First-principles data

C4H7BrINTe2 (Cc), -1% uniaxial strain along [001] / r2SCAN meta-GGA / calculated electronic band gap: 1.89 eV
Zn3HgSe4 (#25), ordered variant in Pmm2 / HSE06 hybrid DFT / cell parameter a: 4.099 angstrom / unit cell dimension b: 8.228 angstrom / c: 5.827 angstrom / ρ: 6.021 g/cm³ / ⟨d_NN⟩: 2.492 angstrom
TiBr2I2 (#65), +5.4% [001]/[100] shear strain / HSE06+D3 / calculated minimum vertical band gap: 1.278 eV / hole conductivity effective mass (directional harmonic mean): 1.485 mₑ / energy relative to the unstrained structure: 0.992 meV per atom / shear stress τ: 0.171 GPa
C17H15NO4 (#1) / MS-PBEl / calculated electronic band gap: 2.66 eV
SrTiO3 (strontium titanate) (#74) / GW (G0W0@HSE06) / calculated electronic band gap: 3.59 eV; vs experimental value: SrTiO3 (Pm-3m): band gap = 3.2 eV (powder, photoelectrochemical photocurrent spectrum)
NaLi5S6 (R32) / SevenNet-0 (machine-learned potential) / formation enthalpy: -0.90 eV/atom
Na5CuO2Te (#123) / MACE-MPA-0 (machine-learned potential) / Hill shear modulus: 15.97 GPa / E_VRH: 41.17 GPa / c11: 63.95 GPa / c12: 14.96 GPa / c13: 20.24 GPa / c33: 53.94 GPa
UNi2P2 (#139), under uniaxial strain of +1.5% in the [110] direction / DFT (PBEsol) / calculated electronic band gap: 0.00 eV
C12H36Cl12O6S6Tc3 (#2) / vdW-DF-cx (remark: doubtful) / effective mass of electrons: 8.75 mₑ
In5N2As2Sb (#160), under uniaxial strain of -2% in the [0001] direction / r2SCAN meta-GGA / energy relative to the unstrained structure: 3.772 meV per atom / uniaxial stress σ (positive in tension): -2.430 GPa
TaW2S4Se2 (P3m1) / r2SCAN+D3(BJ) / cell volume per atom: 19.8 Å³ per atom
Pd7Cd (#225) / DFT (PBEsol) / softest optical mode frequency at q = 0 (negative if unstable): 97.35 cm^-1
LiGaC4N4 (#215) / HSE06 hybrid DFT / bulk modulus: 26 GPa
Ba2PtNiO6 (#148), keeping the Sr2PtNiO6 lattice / mBEEF / magnetic moment: 0.15 μB/atom
Ag2Cu4Pt (Imm2) / EAM (force field) / bulk modulus: 114 GPa
AgBGeS4 (#82) / vdW-DF2 / median energy of optical transitions: 4.354 eV
Ag4Fe2Sn2Se7S (Pm), at 4 GPa / HSE06 hybrid DFT / calculated minimum vertical band gap: 1.273 eV / maximum local spin moment: 3.463 μ_B
FeNb2TeS5 (Cm) / optB88-vdW (remark: doubtful: it includes the strain energy of another functional's geometry) / formation enthalpy: -0.84 eV/atom
MoPt2 (#71), under 4 GPa / rev-vdW-DF2 / D(E) averaged from about 0.2 eV below to about 0.2 eV above E_F: 0.604 states/eV per atom / mean Fermi velocity ⟨v_F⟩: 5.425 10⁵ m/s
Au2Ag3 (I4/mmm) / SevenNet-l3i5 (machine-learned potential) / bulk modulus: 113 GPa
Bi2SbS2 (#12), biaxial ε_∥ = +3%, (001) plane / DFT (PBEsol) / cell volume per atom: 27.6 Å³ per atom
CaAg2SnTe4 (#121) / HSE06 hybrid DFT / cell volume per atom: 36.2 Å³ per atom
SiS2 (C2/m) / HSE06 hybrid DFT / calculated electronic band gap: 1.73 eV
HfTiBr6 (#225) / SevenNet-l3i5 (machine-learned potential) (remark: not the ground state) / polycrystalline longitudinal elastic wave velocity v_l: 3.811 km s⁻¹ / transverse sound velocity v_t of the polycrystalline aggregate: 2.069 km s⁻¹ / Debye temperature from elastic constants: 207.7 K